tetragonal CuAg (P4/mmm, no. 123), -1.5% axial strain in the [001] direction by DFT (LDA) → volume per atom 13.5 A^3/atom
tetragonal AuCoZr₄ (I422, no. 97) by DFT-PBE → volume per atom 19.8 A^3/atom
monoclinic Ba₄P₂FCl (C2/m, no. 12) by DFT-PBEsol → volume per atom 31.6 A^3/atom
tetragonal Sn₂SrCaO₆ (P4/mmm, no. 123), P = 12 GPa by PET-OMAD-S (machine-learned potential) → volume per atom 12.3 A^3/atom
KBe2BO3F2 (R32), at 20 GPa by DFT-r2SCAN → volume per atom 8.2 A^3/atom; vs lab value: KBe2BO3F2 (R32) at ambient pressure: volume = 11.78 Å³/atom (diffraction)
trigonal Sn₂CuAu (P3m1, no. 156), under biaxial strain of -1.2% in the (0001) plane by DFT-PBEsol → volume per atom 20.0 A^3/atom
SiSn (F-43m) by DFT-PBE → volume per atom 27.8 A^3/atom
trigonal Zn₂CdMgS₄ (P3m1, no. 156), -0.75% axial strain in the [112̄0] direction by PBE+D3(BJ) → volume per atom 21.9 A^3/atom
orthorhombic Sc₄YN₅ (Immm, no. 71) by PET-OMAD-S (machine-learned potential) → volume per atom 11.8 A^3/atom
Cd4As2S (P3m1), -2% biaxial strain in the (0001) plane by DFT-PBEsol → volume per atom 27.8 A^3/atom
L12 Al₃Li, +1.5% axial strain in the [111] direction by CHGNet 0.3.0 (machine-learned potential) → volume per atom 16.4 A^3/atom
gamma-SnCu₃ (Fm3̄m, no. 225) by DFT (LDA) → volume per atom 13.5 A^3/atom; vs lab value: SnCu3 (Cmcm): volume = 14.28 Å³/atom (293 K, diffraction)